Computed values

Compound	Symmetry	Case	Functional	Remark	Result	observed
zinc-blende aluminum antimonide	-	-	r2SCAN	-	bulk modulus 56 GPa	bulk modulus = 58.2 GPa
face-centered cubic silver	-	-	PBE	-	density 10.05 g/cm³; mean distance to the nearest neighbour 2.932 Å; lattice constant a 4.147 Å; mean distance from Ag to its 12 nearest neighbours 2.932 Å	density = 10.5 g/cm³ (bulk), a = 4.09 Å (fcc, in calcined multiphase oxide composite powder, XRD Rietveld refinement)
BaSrZrSnO₆	No. 47	1 + 1 superlattice	r2SCAN	doubtful: it includes the strain energy of another functional's geometry	energy of formation -3.06 eV per atom	-
Sn₂TeSSe₂	No. 10	2 + 2 superlattice	PBE+D3(BJ)	-	mean distance from S to its 3 nearest neighbours 2.646 Å; mean distance from Te to its 3 nearest neighbours 2.906 Å	-